Simulation summary

| compound | symmetry | system | theory | remark | result | measured |
|---|---|---|---|---|---|---|
| MgAu$_2$GeS$_4$ | I$\bar{4}$, no. 82 | - | MACE-MPA-0 (machine-learned potential) | - | heat of formation -0.38 eV/atom | - |
| cuprostibite (Cu$_2$Sb) | - | - | MS-PBEl | - | volume 15.9 Å3/atom | volume 16.28 Å³/atom (diffraction) |
| LaLuAg$_2$Cu$_2$Zn$_6$ | Imm2, no. 44 | - | r2SCAN meta-GGA | - | a 5.225 angstrom; b lattice parameter 8.611 angstrom; lattice constant c 9.188 angstrom; crystallographic density D$_x$ 8.428 g cm⁻³; average nearest-neighbor distance 2.643 angstrom; distance from lutetium to the closest atom in its first coordination shell 2.940 angstrom | - |
| TaVIr$_6$Al$_4$ | I4/mmm, no. 139 | -1.2% strain applied along the [001] axis | r2SCAN meta-GGA | - | DOS within ~0.4 eV of E$_F$ 0.359 states/eV per atom; E(ε) − E(0) 1.813 meV per atom; uniaxial stress (tension positive) -3.346 GPa | - |
| CdRh2Zn | Fm-3m | - | HSE06 hybrid DFT | - | heat of formation -0.30 eV/atom | - |
| CaAu$_2$As$_2$ | I4/mmm, no. 139 | - | r2SCAN meta-GGA | - | crystallographic density D$_x$ 9.165 g cm⁻³; average nearest-neighbor distance 2.753 angstrom; a 4.216 angstrom; lattice constant c 11.90 angstrom; average of the 8 shortest interatomic distances from the Au site 2.844 angstrom | - |
| MgAl | Cmmm | on the lattice of MgZn | HSE06 hybrid DFT | doubtful: the k-mesh, or the interpolation on it, may be too coarse | DOS within ~0.4 eV of E$_F$ 0.313 states/eV per atom | - |
| OsSi$_4$P$_4$ | P1, no. 1 | +1.5% strain applied along the [010] axis | r2SCAN meta-GGA | - | a 4.953 angstrom; b lattice parameter 5.722 angstrom; lattice constant c 6.181 angstrom; crystallographic density D$_x$ 4.623 g cm⁻³; average nearest-neighbor distance 2.278 angstrom; distance from phosphorus to the closest atom in its first coordination shell 2.232 angstrom | - |
| BaPdZnIn | R3m | - | GGA-PBEsol | - | min. optical phonon freq. at Γ (imag. as negative) 60.80 1/cm | - |
| BaSr$_2$Pb$_3$Se$_4$S$_2$ | C2, no. 5 | - | r²SCAN0 | - | calculated band gap E$_g$ 3.12 eV | - |
| In2Ga3AlN6 | P3m1 | - | GFN1-xTB (tight binding) | - | volume 14.2 Å3/atom | - |
| Zr$_4$PdAg | P4/mmm, no. 123 | - | PET-OMat-S (machine-learned potential) | without LO-TO splitting | highest-frequency Γ mode without LO–TO splitting 196 1/cm | - |
| ordered Mg$_{0.75}$Cd$_{0.25}$Te | P$\bar{4}$3m, no. 215 | - | rSCAN | - | heat of formation -0.93 eV/atom | - |
| ordered LaTe$_{0.5}$S$_{0.5}$ | R3m, no. 160 | - | PET-MAD-S 1.6 (machine-learned potential) | - | volume 29.7 Å3/atom | - |
| ordered Sc$_{0.8}$Ga$_{0.2}$N | R$\bar{3}$m, no. 166 | - | GGA-PBEsol | doubtful | static ε$_r$ 50.4 | - |
| NaCl-type MgSe | - | - | r2SCAN meta-GGA | without LO-TO splitting | highest-frequency Γ mode without LO–TO splitting 184 1/cm | - |
| La$_2$Co$_2$RhNi | C2/m, no. 12 | - | PBEsol+SOC | - | DOS within ~0.4 eV of E$_F$ 0.987 states/eV per atom; maximum atom-resolved spin moment 0.624 Bohr magnetons; maximum absolute local orbital moment 0.053 Bohr magnetons | - |
| W2IrNi | Pmm2 | -1.5% uniaxial strain along [100] | HSE06 hybrid DFT | - | min. optical phonon freq. at Γ (imag. as negative) 85.31 1/cm | - |
| Ba$_2$SnPbO$_6$ | C2/m, no. 12 | -1% strain applied along the [100] axis | GGA-PBEsol | - | min. optical phonon freq. at Γ (imag. as negative) 57.22 1/cm | - |
| Cs2Ga2BrCl5 | P1 | +2% biaxial strain in the (001) plane, other dimensions held | GGA-PBEsol | - | E(ε) − E(0) 1.727 meV per atom; avg. in-plane stress (+ = tension) 0.364 GPa | - |
| KRhTe$_2$ | P$\bar{3}$m1, no. 164 | - | HSE06 hybrid DFT | - | calculated band gap E$_g$ 0.97 eV | - |
| CaEu$_5$Zn$_4$Ga$_2$ | I4/mmm, no. 139 | - | PET-OMat-S (machine-learned potential) | - | heat of formation -0.35 eV/atom | - |
| Pb$_3$Sn$_3$SeS$_5$ | Cm, no. 8 | biaxial ε$_∥$ = -1.5%, (100) plane | MACE-MPA-0 (machine-learned potential) | - | volume 27.2 Å3/atom | - |
| 3R-AgAlO$_2$ | - | biaxial ε$_∥$ = -1%, (0001) plane | DFT-LDA | - | E(ε) − E(0) 3.047 meV per atom; avg. in-plane stress (+ = tension) -4.144 GPa | - |